{"compound": "TiTaSi2", "space_group": "R-3m", "method": "PBEsol", "lowest ω_opt(Γ) (< 0 if imaginary) [cm^-1]": 168.1}
{"compound": "cubic perovskite CsHgF3", "space_group": "Pm-3m", "system": "at 10 GPa", "method": "PBEsol", "remark": "doubtful", "harmonic mean of the directional hole effective masses [m_e]": 0.745}
{"compound": "cubic Zn4Te3O", "space_group": "#215", "method": "revTPSS", "remark": "doubtful: it includes the strain energy of another functional's geometry", "energy of mixing ΔE_mix (reference states: ZnTe and ZnO, both in space group F-43m) [meV/atom]": 180.8}
{"compound": "rock-salt CaS", "space_group": "#225", "method": "PBEsol", "Tr(κL)/3 at 300 K [W m⁻¹ K⁻¹]": 27.63, "direction-averaged lattice contribution to the thermal conductivity at 300 K with every element isotopically pure [W m⁻¹ K⁻¹]": 29.73}
{"compound": "Ruddlesden-Popper Ba2SnO4", "space_group": "#139", "method": "HSE06@PBE", "calculated Eg [eV]": 4.40}
{"compound": "rhombohedral ordered Sc0.5Ga0.5N", "space_group": "#166", "method": "HSE06", "calculated Eg [eV]": 2.69}
{"compound": "B3N2P", "space_group": "I-4m2", "method": "AM05", "average electron effective mass [m_e]": 0.41}
{"compound": "rhombohedral ordered ZnS0.5Te0.5", "space_group": "#160", "system": "(0001)-plane biaxial strain: +0.75%", "method": "PBE", "calculated lowest direct bandgap [eV]": 0.420}
{"compound": "AgIn", "space_group": "P-6m2", "method": "PBE+D3", "remark": "without LO-TO splitting", "maximum zone-center phonon frequency (no LO-TO splitting) [cm^-1]": 155}
{"compound": "Nb", "method": "r2SCAN", "remark": "doubtful", "dimensionless electron–phonon coupling λel-ph": 1.576, "experiment": "electron–phonon coupling constant 0.97 (by McMillan's formula, from Tc with mu* = 0.13)"}
{"compound": "WSiC2", "space_group": "P-4m2", "method": "MACE-MPA-0 (machine-learned potential)", "lowest ω_opt(Γ) (< 0 if imaginary) [cm^-1]": 194.8}
{"compound": "AlB2-type MoB2", "system": "pressure: 5 GPa", "method": "PET-OMAD-S (machine-learned potential)", "remark": "without LO-TO splitting", "maximum zone-center phonon frequency (no LO-TO splitting) [cm^-1]": 870}
{"compound": "rhombohedral MoGeC2", "space_group": "#160", "system": "lattice parameters set to MoSiC2 values", "method": "r2SCAN", "DOS within ~0.2 eV of EF [states/eV per atom]": 0.319, "mean carrier speed at the Fermi energy [10⁵ m/s]": 3.633, "Drude plasma energy ħω_p averaged over directions [eV]": 3.276, "Drude ħω_p (ab-plane component) [eV]": 3.749, "Drude plasma frequency for light polarized along c [eV]": 2.020, "directionally averaged resistivity–mean free path product [10⁻¹⁶ Ω m²]": 19.87}
{"compound": "cubic V3Sb", "space_group": "#223", "system": "lattice parameters set to Nb3Sb values", "method": "PBEsol", "mean NN distance [Å]": 2.696, "average distance from the V site to its 14 nearest neighbors [Å]": 3.043}
{"compound": "tetragonal BAlP2", "space_group": "#115", "method": "PBEsol", "volume per atom [Å3/atom]": 15.6}
{"compound": "cubic LiPtGa2", "space_group": "#225", "method": "r2SCAN", "DOS within ~0.2 eV of EF [states/eV per atom]": 0.220, "mean carrier speed at the Fermi energy [10⁵ m/s]": 11.16}
{"compound": "rutile SnO2", "system": "(001)-plane biaxial strain: -0.75%", "method": "PET-MAD-S 1.6 (machine-learned potential)", "volume per atom [Å3/atom]": 12.0, "experiment": "unstrained SnO2 (P42/mnm): volume 11.91 Å³/atom (diffraction)"}
{"compound": "MoP", "space_group": "P-6m2", "method": "PBEsol", "mass density [g cm⁻³]": 7.458, "mean NN distance [Å]": 2.438, "cell parameter a [Å]": 3.208, "c-axis lattice parameter [Å]": 3.171, "average distance from the P site to its 6 nearest neighbors [Å]": 2.438, "experiment": "density 7.34 g/cm³, a = 3.23 Å (hP2)"}
{"compound": "half-Heusler TiIrSb", "method": "r2SCAN", "volume per atom [Å3/atom]": 19.3}
{"compound": "tetragonal Zr2CN", "space_group": "#129", "system": "2/2 superlattice", "method": "PBEsol", "DOS within ~0.4 eV of EF [states/eV per atom]": 0.222}
{"compound": "tetragonal CaCuO2", "space_group": "#123", "method": "PET-OMAD-S (machine-learned potential)", "lowest ω_opt(Γ) (< 0 if imaginary) [cm^-1]": 129.1}
{"compound": "cubic TaC", "method": "PBEsol", "cell parameter a [Å]": 4.444, "mass density [g cm⁻³]": 14.60, "mean NN distance [Å]": 2.222, "average distance from Ta to its 6 nearest neighbors [Å]": 2.222, "experiment": "a = 4.456 Å, density 14.3 g/cm³ (face-centred cubic)"}
{"compound": "zinc-blende BP", "space_group": "#216", "method": "PBEsol", "Voigt–Reuss–Hill shear modulus [GPa]": 163.5, "aggregate Young's modulus Y (VRH) [GPa]": 371.0, "elastic constant C11 [GPa]": 346.0, "elastic constant C12 [GPa]": 80.81, "elastic constant C44 [GPa]": 188.1, "νH": 0.135, "experiment": "shear modulus 157 GPa (polycrystal, derived from nanoindentation modulus and X-ray bulk modulus), Young's modulus 362 GPa (polycrystal, nanoindentation), C11 315 GPa (cubic, single crystal, 298 K), C12 100 GPa (zincblende, 298 K, Brillouin scattering), C44 160 GPa (293 K), Poisson's ratio 0.19"}
{"compound": "rhombohedral BaTiO3", "space_group": "#160", "method": "PBEsol", "lowest ω_opt(Γ) (< 0 if imaginary) [cm^-1]": 163.4, "lattice contribution to the thermal conductivity normal to the c axis at 300 K [W m⁻¹ K⁻¹]": 5.688, "experiment": "BaTiO3 (P4mm): thermal conductivity 4.2 W/(m K) (single crystal, in the basal plane, 295 K, scanning thermal microscopy)"}
{"compound": "half-Heusler TaFeSb", "method": "PET-OMat-S+D3(BJ) (machine-learned potential)", "K0 [GPa]": 177}
{"compound": "NbW", "space_group": "Pm-3m", "method": "PET-OMAD-S (machine-learned potential)", "speed of sound (shear waves, polycrystal) [km s⁻¹]": 2.125, "Debye temperature from elastic wave velocities [K]": 279.9}
{"compound": "In2AlSb3", "space_group": "P3m1", "method": "GW (G₀W₀@PBE)", "calculated lowest direct bandgap [eV]": 0.687}
{"compound": "Ti2CS", "space_group": "P63/mmc", "system": "at 2.5 GPa", "method": "LDA", "DOS within ~0.2 eV of EF [states/eV per atom]": 0.238}
{"compound": "wulfenite (PbMoO4)", "method": "PBEsol", "harmonic mean of the directional hole effective masses [m_e]": 1.313, "Voigt–Reuss–Hill shear modulus [GPa]": 26.63, "aggregate Young's modulus Y (VRH) [GPa]": 71.42, "elastic constant C11 [GPa]": 114.0, "elastic constant C12 [GPa]": 70.09, "elastic constant C13 [GPa]": 54.05, "experiment": "shear modulus 24 GPa, Young's modulus 66 GPa, C11 109 GPa (wulfenite, 298 K), C12 68 GPa (wulfenite, 298 K), C13 50.7 GPa (single crystal, 293 K)"}
{"compound": "SnS2", "space_group": "I-42d", "method": "MS2", "average electron effective mass [m_e]": 0.39}
{"compound": "monoclinic BaMg2BiAs", "space_group": "#12", "method": "PET-OMAD-S (machine-learned potential)", "K0 [GPa]": 39}
{"compound": "hexagonal graphite (C)", "system": "(0001)-plane biaxial strain: -0.5%", "method": "r2SCAN+rVV10", "volume per atom [Å3/atom]": 8.6, "experiment": "unstrained C (P63/mmc): volume 8.82 Å³/atom (diffraction)"}